crystal & space group & case & functional & average volume per atom [Å³ per atom] & lab value \\
\hline
Ni$_3$Mo & Pm$\bar{3}$n, no. 223 & - & DFT-PBEsol & 11.6 & Ni3Mo (Pmmn): volume = 11.90 Å³/atom (diffraction) \\
MoHf$_3$C$_2$Si$_2$ & P3m1, no. 156 & - & DFT-r2SCAN & 14.7 & - \\
ordered Ge$_{0.625}$Sn$_{0.375}$ & R3m, no. 160 & - & r2SCAN+rVV10 & 27.0 & - \\
Na$_3$Fr$_2$ICl$_4$ & Cm, no. 8 & - & DFT-HSE06 & 35.1 & - \\
Pd$_3$Ti$_2$ZrSi$_3$ & P3m1, no. 156 & - & PET-OMat-S (machine-learned potential) & 17.5 & - \\
Ga$_5$N$_2$As$_3$ & R3m, no. 160 & at p = 9 GPa & PBE0+SOC & 16.6 & - \\
LiNaRbSb & R3m, no. 160 & - & mBEEF & 35.2 & - \\
Ir$_2$RhTa & P4/mmm, no. 123 & - & DFT-PBEsol & 14.5 & - \\